- SiSbSe₃ (No. 148): rVV10 formation energy -0.32 eV per atom
- Cs2NaBiCl6 (Fm-3m), neutral Bi interstitial, 30-atom cell: r2SCANh calculated widest gap near the Fermi level 2.475 eV, calculated gap between filled and empty levels 0.000 eV; vs expt.: undoped Cs2NaBiCl6 (Fm-3m): optical gap 3.42 eV (UV-vis absorption)